TaRuCoAl (space group P4mm, tetragonal) was studied in MS-B86bl, where its formation energy equals -0.5 eV per atom.
SrSe3 (space group Pc, monoclinic) was studied in rev-vdW-DF2, where its hole mass (harmonic mean over directions) equals 0.142 m_e.
Within DFT-PBEsol, K2Tl3InCl6 (space group C2, monoclinic) (cell parameters taken from K2Tl3InBr6) is found to have a lowest optical phonon at the zone centre (negative if imaginary) of -41.91 cm⁻¹, a mean electronic relative permittivity of 3.531 and a long-wavelength refractive index (mean over directions) of 1.879.
Within DFT-r2SCAN, Hf3Rh6Zn2Ga (space group Immm, orthorhombic) (under 15 GPa) is found to have a computed band gap of 0.0 eV.
Within DFT-PBEsol, CeZn2GaAl (space group Imm2) is found to have a formation energy of -0.4 eV per atom.
Ta2VN3 (space group Cm, monoclinic) was studied in PBEsol+DMFT, where its largest lasting moment of a d shell in the paramagnet equals 0.074 μB, its largest instantaneous moment of a d shell equals 1.661 μB and its mass enhancement of the quasiparticles equals 1.156.
Within DFT-r2SCAN, Ba2Zn (space group I4/mmm, tetragonal) is found to have a volume of 44 Å³ per atom.
Within DFT-PBEsol, Ca2MgCo2 (space group Immm, orthorhombic) (cell parameters taken from Ca2MgRh2) is found to have a density of states within about 0.2 eV of the Fermi level of 1.002 states/eV per atom, a spin polarisation near the Fermi level of -59.11 % and a largest spin moment on one atom of 0.915 μB.
Ti2Co (space group I4/mcm, tetragonal) (cell parameters taken from Zr2Co) was studied in TPSS, where its computed band gap equals 0.0 eV. Experiment gives unstrained Ti2Co (Fd-3m) a band gap of 0 eV (a metal, no gap).
Within DFT-r2SCAN, K2SnCd2Te4 (space group C2/m) (remark: without LO-TO splitting) is found to have a highest zone-center phonon frequency of 164 cm⁻¹.
2H-tantalum(IV) telluride (space group P63/mmc, hexagonal) was studied in HSEsol, where its computed band gap equals 0.0 eV. When TaTe2 (C2/m) is measured, the band gap is 0 eV (metallic, no gap).
Within r2SCANh, double perovskite strontium aluminum tantalate (space group Fm-3m, cubic) (biaxial ε_∥ = +1%, (110) plane) is found to have a computed band gap of 4.9 eV.